cubic AlV3C (Pm-3m); r2SCAN meta-GGA; formation energy -0.36 eV per atom
trigonal Au3RbS2 (P-3m1); r2SCAN meta-GGA; electronic permittivity by r2SCAN 5.94
trigonal ordered BiTe0.5S0.5 (P3m1); DFT (PBE); volume 32.9 Å³ per atom
ScNi2B2 (Cmmm); r2SCAN meta-GGA; calculated band gap 0.00 eV
rhombohedral Mo2Rb3Cl9 (R3m); r2SCAN meta-GGA; volume 27.6 Å³ per atom [experiment: Mo2Rb3Cl9 (P63/mmc): volume = 27.00 Å³/atom (diffraction)]
MnO2 (P63/m), element: Li; r²SCAN+U; mean voltage of filling it with Li 3.37 V; capacity on filling it with Li 100 mAh/g
tetragonal CoCuLaSrO5 (P4mm); r2SCAN meta-GGA; net magnetic moment 0.00 μB per atom
monoclinic Ac3Te2I5 (P21/m); HSE06 hybrid DFT; calculated least direct gap 2.19 eV
TiNiAs (P4/nmm); r2SCAN meta-GGA; shear modulus 70 GPa; Young's modulus 184 GPa
monoclinic Zr2MnNaF11 (C2/m); r²SCAN+U; spin polarisation of a current along its best direction 0.0 %; largest altermagnetic splitting 0.00 eV; mean altermagnetic splitting 0.000 eV
orthorhombic CrCs2Se2 (Ibam); r2SCAN meta-GGA; net magnetic moment 0.00 μB per atom
orthorhombic PrSiB3 (Cmmm); DFT (PBE); shear modulus 94.8 GPa; Young's modulus 232 GPa
CuSi2P3 (Cc); r2SCAN meta-GGA; density 3.30 g/cm³; energy above competing phases -100 meV/atom; cohesive energy 4.17 eV/atom
tetragonal In3AgSb2Te2 (P-4m2), NM calculation; r²SCAN+rVV10; formation energy -0.26 eV per atom
tetragonal Ga11Fe2Lu2 (I4/mmm); r2SCAN meta-GGA; largest atomic moment 2.32 μB; magnetisation 0.00 T; size of the spin polarisation at Fermi level 0.0 %; lead of parallel spins over the best other order -60 meV per magnetic atom
WCrB (P-62m); DFT (PBE); formation energy -0.36 eV per atom
orthorhombic AgCs3Ge4 (Pmmn); r²SCAN+rVV10; formation energy -0.28 eV per atom
orthorhombic VCuRb2S4 (Fddd); r2SCAN meta-GGA; calculated band gap 1.37 eV
monoclinic Bi4La2O6Te3 (C2/m); r²SCAN+D4; formation energy -1.78 eV per atom
Na4AuSb2 (R-3m); r2SCAN meta-GGA; volume 31.1 Å³ per atom
monoclinic SiBN2H (P21); r2SCAN meta-GGA; density 1.86 g/cm³; energy above competing phases 66 meV/atom; cohesive energy 5.49 eV/atom
hexagonal YGe2 (P6/mmm); r2SCAN meta-GGA; net magnetic moment 0.00 μB per atom
CaTiO3 (R3c); r2SCAN meta-GGA; formation energy -3.44 eV per atom [experiment: CaTiO3 (Pnma): formation enthalpy = -1658.5 kJ/mol (298 K)]
tetragonal PaScF8 (P-42c); r²SCAN+rVV10; density 6.06 g/cm³; energy above competing phases -25 meV/atom; cohesive energy 5.95 eV/atom
high-temperature tetragonal CuLa2O4; r2SCAN meta-GGA; largest atomic moment 0.50 μB; magnetisation 0.00 T; lead of parallel spins over the best other order -93.1 meV per magnetic atom [experiment: CuLa2O4 (Cmce): ordered moment = 0.5 μB (for Cu, neutron diffraction)]
orthorhombic ordered Rb0.5Na0.5MnO2 (Pmmn); r²SCAN+rVV10; calculated least direct gap 1.92 eV
cubic perovskite AgMgF3 (Pm-3m); r2SCAN meta-GGA; density 5.25 g/cm³; energy above competing phases 15 meV/atom; cohesive energy 4.20 eV/atom
rhombohedral ZrMnSr2O6 (R-3); r2SCAN meta-GGA; net magnetic moment 0.00 μB per atom
rhombohedral Co2O3 (R-3); r²SCAN+U; volume 9.2 Å³ per atom
rhombohedral Ti2BiNaO6 (R3); HSE06 hybrid DFT; calculated band gap 4.17 eV [experiment: Na0.5Bi0.5TiO3 (alloy, R3c): optical gap = 3.03 eV (ceramic, direct-gap Tauc plot, UV-visible Tauc plot)]
cubic AlFeCs2O4 (F-43m); r²SCAN+U; formation energy -2.27 eV per atom
trigonal U2NaCl6 (P-3); r2SCAN meta-GGA (remark: the magnetic order is undecided); largest atomic moment 3.12 μB; magnetisation 0.37 T; size of the spin polarisation at Fermi level 100 %; lead of parallel spins over the best other order 3 meV per magnetic atom